{"formula": "Ba3Lu4O9", "sg": "#155", "case": "+1.8% shear deformation between [11-20] and [1-100]", "observed": "unstrained Ba3Lu4O9 (R3): band gap = 5.64 eV (powder, diffuse reflectance)", "xc": "DSH", "computed band gap [eV]": 6.03}
{"formula": "Bi2O2S", "sg": "#58", "case": "at 16 gigapascals", "xc": "B1WC", "computed band gap [eV]": 1.54}